DFT results

According to a hybrid's calculation of manganese's light (HSE06 ΔSCF on r2SCAN+U's structure, scaled to measurement), petedunnite (CaZnSi$_{2}$O$_{6}$) (C2/c) has a Mn²⁺ emission energy of 1.82 eV.